Calculated properties

Compound, Space group, System, Functional, Remark, Calculated energy band gap [eV], measured
BaCrO4 (barium chromate(VI)), Pnma, -, HSEsol, -, 4.5, band gap 2.63 eV
GaBr3 (gallium bromide), P2_1/c, -, PBE+D3, -, 3.1, -
SrCd2Sb2, P-3m1, -, PBE0, -, 1.2, -
cadmium thiogallate (CdGa2S4), -, based on the r2SCAN crystal structure, DD-RSH-CAM with spin-orbit coupling, -, 3.9, "band gap 3.44 eV (298 K, direct; nature of gap disputed, absorption)"
Bi2ZnB2O7 (bismuth zinc oxyborate), Pba2, based on the r2SCAN crystal structure, G0W0 from PBE, -, 4.1, Bi2ZnB2O7 (phase not stated): band gap 3.03 eV
LiZnPO4, Cc, -, HSE06+D3, -, 6.4, -
CsTbCdSe3, Cmcm, -, PBE0, 4f levels left out, 3.7, "band gap 2.6 eV (single crystal, (001) face)"
kamiokite (Fe2Mo3O8), -, -, vdW-DF-cx, -, 0.0, "optical gap 1.0 eV (taken as a direct gap, at room temperature, from a Tauc plot of absorption, on a single crystal)"
Na2Mg(CO3)2, R-3, -, HSE, -, 6.6, -
alpha-Fe2O3, R-3c, -, HSE06+D3, -, 3.4, band gap 2.3 eV
caesium silver indium chloride double perovskite, Fm-3m, r2SCAN+rVV10 optimized structure, HSE, -, 2.4, -
LiF (lithium fluoride), Fm-3m, -, optB86b-vdW, -, 9.2, "band gap 13.6 eV (direct, at zone centre)"
Cs2In2(Te4O10)(TeO3)2, P-1, based on the r2SCAN crystal structure, G0W0 from HSE06, -, 5.6, -
HgF, I4/mmm, -, r2SCAN0, -, 3.3, -
Tl3VS4 (thallium vanadium sulfide), I-43m, r2SCAN+rVV10 optimized structure, G0W0 from PBE, -, 2.9, "band gap 1.76 eV (cubic, photoconductivity)"
marcasite-type ruthenium diarsenide, -, -, HSE06+D3, -, 1.0, "optical gap 0.8 eV (300 K, direct, approximate)"
GdScS3, Pnma, on the r2SCAN structure, HSE, -, 2.8, band gap 2.1 eV (optical band gap)
Mn2SiO4, Pnma, -, r²SCAN, -, 2.3, -
CrCl2, Pnnm, -, optB88-vdW, -, 0.9, -
PbO (plumbous oxide), P4/nmm, -, "r2SCAN, corrected for spin-orbit coupling", -, 1.8, "band gap 1.9 eV (tetragonal alpha-PbO, optical measurement)"
Hg3Se2Br2, C2/m, -, r2SCAN0, -, 3.4, band gap 2.22 eV (direct)
C-type dysprosium(III) oxide, -, based on the r2SCAN crystal structure, LAK, 4f levels left out, 4.6, band gap 4.9 eV (optical edge)
α-caesium antimony chloride, P321, -, PBE0, -, 3.7, "optical gap 2.86 eV (single crystal, 295 K, UV-vis absorption edge)"
M-type hexaferrite BaM, -, -, r²SCAN, -, 0.9, -